Calculated properties

We ran HSE06 on GaH₆KNa₂ (space group Fm-3m) and found that its calculated electronic band gap is 2.19 eV.
When the (010) surface of Mg4La2PtCu (space group Amm2) (10.8 Å film) is calculated with optB86b-vdW, the calculated electronic band gap is 0.00 eV.
When Mg2Ga2S5 (space group C2/m) is calculated with TM, the calculated electronic band gap is 1.66 eV.
We ran LDA on a (100) slab of CoNi₂Pt₃ (space group C2/m) (film thickness 12.9 Å) and found that its calculated electronic band gap is 0.00 eV.
We ran r²SCAN+SOC on CuTa₂V₃ (space group R-3m) and found that its calculated electronic band gap is 0.00 eV.
We ran HSEsol on a (11-20) slab of Mg₂STe₄Zn₃ (space group R3m) (film thickness 6.4 Å) and found that its calculated electronic band gap is 2.61 eV.
We ran HSE06 on Ge₄Pd₃ (space group R-3m) and found that its calculated electronic band gap is 0.00 eV.
We ran HSE06 on a (110) slab of AlPdTiZn (space group F-43m) (film thickness 6.5 Å) and found that its calculated electronic band gap is 0.00 eV.
When a slab model of the (001) surface of Cr₂W (around 13 Å in thickness) is calculated with r2SCAN (remark: doubtful), the calculated electronic band gap is 0.00 eV.
When the (100) surface of Mo3Al8 (space group C2/m) (4.5 Å film) is calculated with MGGAC, the calculated electronic band gap is 0.00 eV.
We ran r²SCAN+rVV10 on double perovskite Ca₂FeO₆Os (space group P2₁/c) (remark: doubtful: the run may have ended in a false, metastable or unconverged electronic or spin state) and found that its calculated electronic band gap is 0.00 eV. In experiments on Ca2FeO6Os (P21/c), the band gap is 1.2 eV.
We ran vdW-DF3-opt1 on Pt₅SbSc (space group P4/mmm) and found that its calculated electronic band gap is 0.00 eV.